When orthorhombic Al4GeO4 [Cmc2_1, No. 36] is calculated with r²SCAN, the median of the optical transition energies is 6.472 eV.
We ran r²SCAN on orthorhombic ordered Li0.5Na0.5AlSe2 [Fmm2, No. 42] and found that its calculated energy band gap is 2.42 eV.
When chalcopyrite LiAlTe2 (keeping the LiGaTe2 lattice) is calculated with GW (G0W0 from PBE), the calculated Eg (direct) is 3.224 eV.
We ran PET-OMat-S (machine-learned potential) on tetragonal ordered Cs0.5Rb0.5CaP [P4mm, No. 99] and found that its G_Hill is 10.74 GPa, its E_VRH is 27.72 GPa, its elastic constant C11 is 45.48 GPa, its elastic constant C12 is 8.65 GPa, its elastic constant C13 is 14.35 GPa and its elastic constant C33 is 33.29 GPa.
We ran HSE06+BSE on cubic ordered RbMg0.5Cd0.5F3 [Fm-3m, No. 225] and found that its binding energy Eb of the lowest-energy direct exciton is 1.651 eV and its refractive index n at 589 nm with electron-hole interaction is 1.565.
When Co3Zn2B2 [Cmmm] (spins alternating (001) planes) is calculated with r²SCAN (remark: doubtful: it includes the strain energy of another functional's geometry), the energy difference ΔE relative to the calculation started from ferromagnetic (FM) order is 40.48 meV per Co atom.
When cubic UPdPt4 [F-43m, No. 216] is calculated with GGA-PBEsol, the volume per atom is 16.8 Å^3/atom.
When tetragonal Ca2FePbO6 [I4/m, No. 87] is calculated with GGA-PBEsol (remark: not the ground state; without LO-TO splitting), the highest-frequency Γ mode without LO–TO splitting is 614 cm-1.
When monoclinic V2MoO8 [C2/m, No. 12] (at 2 GPa) is calculated with HSE, the volume per atom is 12.2 Å^3/atom. Measurements on V2MoO8 (Cmm2) at ambient pressure find a volume of 13.18 Å³/atom (diffraction).
When tetragonal MnBeSe2 [I-42d, No. 122] is calculated with BEEF-vdW (remark: not the ground state), the magnetic moment is 1.25 μ_B/atom.
We ran GGA-PBEsol on rhombohedral ordered In0.4Ga0.6P0.8Sb0.2 [R3m, No. 160] and found that its volume per atom is 23.9 Å^3/atom.
When tetragonal MgPd5Cu2 [I4/mmm, No. 139] is calculated with r²SCAN, the DOS within ~0.2 eV of EF is 0.837 states/eV per atom, the G_Hill is 47.06 GPa, the E_VRH is 128.3 GPa, the elastic constant C11 is 196.9 GPa, the elastic constant C12 is 127.2 GPa and the elastic constant C13 is 144.7 GPa.